Formula	Space group	Case	Theory	Remark	Result	expt.
Bi2AsS2	C2/m	-	HSE06 hybrid DFT	-	computed Eg 0.68 eV	-
AsSe₂	C2	-	vdW-DF-cx	-	net spin moment 0.00 μB/atom	-
Ho4Sb3	I-43d	-	r2SCAN meta-GGA	4f levels left out	computed Eg 0.00 eV	-
Li₄As₂O₇	P1̄	-	HSE06 hybrid DFT	-	net spin moment 0.00 μB/atom	-
TaReSi	Pnma	-	r2SCAN+rVV10	-	formation energy per atom -0.45 eV per atom	-
Cu2InO4	I41/a	-	harmonic phonons (r2SCAN, with PBEsol+U's Born charges)	-	r2SCAN wavenumber of the lowest Γ-point optical phonon (negative when imaginary) 121 cm⁻¹; highest Γ-point phonon frequency without LO-TO splitting (r2SCAN) 671 cm⁻¹; lowest phonon frequency at cell-doubling wave vectors from r2SCAN (negative values denote imaginary modes) 72 cm⁻¹; r2SCAN imaginary soft-mode frequency (most negative value, 0 if none) 0 cm⁻¹; ω_max (r2SCAN) 673 cm⁻¹; mean phonon wavenumber at the r²SCAN level 352 cm⁻¹	-
Mn3Ni5	P4/mmm	-	r2SCAN meta-GGA	-	volume per atom 11.5 Å^3/atom	-
cesium mercury telluride (Cs₂HgTe)	Fm3̄m	-	r2SCANh	-	computed minimum direct band gap 2.79 eV; density ρ 5.42 g/cc; decomposition energy ΔEd (compound minus competing phases) 9 meV atom⁻¹	-
Ag-Ga compound Ag₇Ga	P4/mmm	-	r2SCAN meta-GGA	-	computed Eg 0.00 eV	-
HfNiSn half-Heusler	-	-	r2SCANh	-	net spin moment 0.00 μB/atom	-
Y16AgZn7S32	P-43m	-	r2SCANh	-	formation energy per atom -1.94 eV per atom	-
Ac-Pt-In compound Ac₃Pt₈In	R3m	-	r2SCAN meta-GGA	-	modulus of elasticity in shear 36 GPa; Young's modulus E 98 GPa	-
Sc-Nb-Al compound ScNb₂Al₄	I4/mmm	(112) facet	GGA-PBEsol	-	γ_surf 1.91 J/m²	-
K3GaS3	P21/c	(100) surface	r2SCAN meta-GGA	-	ionization potential (IP) 4.08 eV	-
Cu₃GeS₄	I4̄2m	-	r2SCAN+rVV10	-	formation energy per atom -0.43 eV per atom	-
Ag₃SbO₄	P4₁22	(110) facet	r2SCAN meta-GGA	-	γ_surf 0.69 J/m²	-
tetragonal BaO2	I4/mmm	Cs on Ba's site	r2SCAN, against HSE06's band edges	-	acceptor CTL w.r.t. VBM 1.31 eV; trap depth of the deepest defect level, relative to the nearest band edge 1.31 eV; photon energy ħω_max at the maximum of the defect emission band 1.28 eV; classical capture barrier height in the configuration coordinate diagram 0.33 eV	-
CuIn₂AsTe₂	I4̄m2	-	HSE06 hybrid DFT	-	computed minimum direct band gap 0.57 eV; computed band gap including spin-orbit coupling 0.37 eV	-
manganese scandium oxide (Mn₂Sc₂O₇)	Fd3̄m	(111) facet	r2SCAN meta-GGA	may be polar	γ_surf 1.60 J/m²	-
cubic Laves phase HfNi₂	-	-	GGA-PBEsol	-	modulus of elasticity in shear 94 GPa; Young's modulus E 243 GPa	-
titanium silicide (Ti₅Si₃)	I4/mcm	-	r2SCAN meta-GGA	-	volume per atom 15.2 Å^3/atom	Ti5Si3 (P63/mcm): volume = 15.57 Å³/atom (diffraction)
calcium gallium germanide (Ca₄Ga₃Ge)	Pmm2	(001) facet	RPBE	-	E_ads(N) from RPBE -0.38 eV	-
Sr-Pt-Al compound SrPt₂Al₃	C2/m	-	r2SCAN meta-GGA	-	volume per atom 19.1 Å^3/atom	-
BaZnOTe	Cmcm	-	r2SCAN+rVV10	-	net spin moment 0.00 μB/atom	-
2H-WS₂	P6₃/mmc	-	r2SCAN meta-GGA	-	r2SCAN electronic dielectric constant 10.65	WS2 (3R, R3m): electronic permittivity = 19 (in the basal plane, 298 K, derived from reflectance at 0.83 um)
Li15AgTa16O48	P-1	(01-1) surface	r2SCAN meta-GGA	perhaps lowered by a distortion	γ_surf 0.93 J/m²	-
LiFeP	P4/nmm	-	r2SCAN meta-GGA	-	formation energy per atom -0.60 eV per atom	-
CaZrGeO₅	P1̄	-	HSE06 hybrid DFT	-	computed minimum direct band gap 5.68 eV	-
magnesium cadmium sulfide (Mg₂Cd₃S₅)	I4̄m2	-	HSE06 hybrid DFT	-	computed minimum direct band gap 2.92 eV; computed band gap including spin-orbit coupling 2.90 eV	-
CeCuGeH	P-3m1	-	HSE06 hybrid DFT	-	largest site-resolved magnetic moment 1.01 μB; Js 0.02 T	-
Hg4TeSeS2	I-42m	-	r2SCAN+rVV10	-	volume per atom 28.6 Å^3/atom	-
Ag₂ZnGeTe₄	I4̄	Sb on the Te site	r2SCAN+rVV10, against HSE06's band edges	-	trap depth of the deepest defect level, relative to the nearest band edge 0.40 eV; acceptor CTL w.r.t. VBM 0.40 eV; classical capture barrier height in the configuration coordinate diagram 0.53 eV; acceptor-related photoluminescence band maximum ħω_max 0.42 eV	-